BEEF-vdW run on ZrBrCl (space group R3m), two-dimensional structure, 3 layers (remark: doubtful) finished: valence band maximum below the vacuum level = 4.48 eV
HSE12s run on Mo2PtC (space group P-3m1), (10-10) surface, 7.5 Å film finished: DOS near EF (about ±0.2 eV) = 0.428 states/eV per atom
DFT (LDA) run on Pb₄SnSe₄Te(010) surface (space group Cm), 6.5 Å film finished: theoretical electronic band gap = 0.62 eV; vs observed: bulk Pb4SnSe4Te (alloy, Fm-3m): band gap 0.14 eV (300 K, handbook value)
DFT-PBEsol run on K₃GaH₆ (space group Fm3̄m) finished: theoretical electronic band gap = 1.49 eV